DFT results

Calculations on B4InN5 (space group #44) with PET-OMat-S (machine-learned potential) yield a min. optical phonon freq. at Γ (imag. as negative) of 159.6 cm^-1, an orientation-averaged phonon thermal conductivity at 300 K of 47.10 W/(m K) and a direction-averaged lattice contribution to the thermal conductivity at 300 K with every element isotopically pure of 49.80 W/(m K).

Calculations on C5Sc8Si (space group #82) with HSE06 yield a formation enthalpy of -0.6 eV per atom.

Calculations on B5N4P (space group #44) with GFN1-xTB (tight binding) yield a min. optical phonon freq. at Γ (imag. as negative) of 287.8 cm^-1.

Calculations on S3SeSnV (space group #156) with HSE06+D3(BJ) yield a total magnetic moment per atom of 0.2 μB/atom.

Calculations on O2Zn (space group #205) with HSE06 (remark: without LO-TO splitting) yield an ω_max(Γ) of 972 cm^-1.

Calculations on alpha-CdO4S (under an applied pressure of 2 GPa) with SCAN+rVV10 yield a V/N of 12 A^3/atom. Measurements on CdO4S (Pmn21) at ambient pressure find a volume of 12.12 Å³/atom (diffraction).

With PBEsol, we obtain for Fe3GeRh4 (space group #123) (under an applied pressure of 8 GPa) (remark: without LO-TO splitting) an ω_max(Γ) of 286 cm^-1.

With AM05, we obtain for Al3NPAs (space group P3m1) (+2% uniaxial strain along [1-100]) a total energy per atom referenced to zero strain of 1.352 meV/atom and a uniaxial stress σ (positive in tension) of 1.342 GPa.

With WC, we obtain for anti-CdCl2-type CY2 a DOS near E_F (about ±0.4 eV) of 0.825 states/eV per atom.

With r2SCAN, we obtain for A15 GeV3 (space group #223) (uniaxial [001] strain of -1.5%) a min. optical phonon freq. at Γ (imag. as negative) of 110.5 cm^-1.

Calculations on B2Co2Ta (space group #139) (ε_biax = -1.5% in the (110) plane) with HSE03 yield a DOS near E_F (about ±0.2 eV) of 0.347 states/eV per atom, a total energy per atom referenced to zero strain of 10.01 meV/atom and a mean in-plane stress (negative in compression) of -11.71 GPa.

With LDA, we obtain for CaBr2 (space group R-3m) a V/N of 30 A^3/atom. When CaBr2 (Pnnm) is measured, the volume is 32.74 Å³/atom (diffraction).

Calculations on BaCu3 (space group #166) with vdW-DF-cx yield a DOS near E_F (about ±0.2 eV) of 0.454 states/eV per atom.

Calculations on Cr7Ge (space group #200) (ε_biax = -0.5% in the (001) plane) with PBEsol yield a V/N of 11 A^3/atom.

With r2SCAN, we obtain for AuCuMgZn (space group #216) (with the lattice vectors of AuAgCuZn) a theoretical band-gap energy of 0.0 eV.

Calculations on Al5P4Sb (space group I-4m2) with PET-OMAD-S (machine-learned potential) yield a min. optical phonon freq. at Γ (imag. as negative) of 65.01 cm^-1.

With GW (G₀W₀@r²SCAN), we obtain for Sn2PbSiO8 (space group Imm2) (on the lattice of Sn2GeSiO8) a theoretical band-gap energy of 3.3 eV.

Calculations on In3Mg (space group #139) (with the lattice vectors of TiIn3) with HSE06 yield a DOS near E_F (about ±0.2 eV) of 0.326 states/eV per atom and a mean carrier speed at the Fermi energy of 14.40 10⁵ m/s.

With LDA, we obtain for CrPd3 (space group #221) (with the lattice vectors of CrRh3) a DOS near E_F (about ±0.2 eV) of 1.078 states/eV per atom, a mean carrier speed at the Fermi energy of 2.788 10⁵ m/s, a spin polarization near the Fermi level of 64.42 % and a maximum site-projected spin moment of 2.290 μB.

With vdW-DF-cx, we obtain for AsLaSSr (space group #160) (applied [11-20]–[0001] shear of +5.4%) a total energy per atom referenced to zero strain of 12.17 meV/atom and a stress in shear of 2.530 GPa.

Calculations on As4Ca2CsRb3Sr2 (space group #42) (under an applied pressure of 1 GPa) with r²SCAN0 yield a theoretical band-gap energy of 2.8 eV.

With r2SCAN, we obtain for AgNb2Ru (space group #123) (with the lattice vectors of Nb2RuNi) a DOS near E_F (about ±0.2 eV) of 0.723 states/eV per atom and a mean carrier speed at the Fermi energy of 5.406 10⁵ m/s.

With r²SCAN+SOC, we obtain for Pt5In (space group P-62m) (+1.6% biaxial strain in the (0001) plane) a DOS near E_F (about ±0.2 eV) of 0.894 states/eV per atom, a total energy per atom referenced to zero strain of 6.462 meV/atom and a mean in-plane stress (negative in compression) of 3.915 GPa.

With WC, we obtain for KRb2TlCl6 (space group R-3) (remark: doubtful) a hole conductivity effective mass (directional harmonic mean) of 2.804 m₀.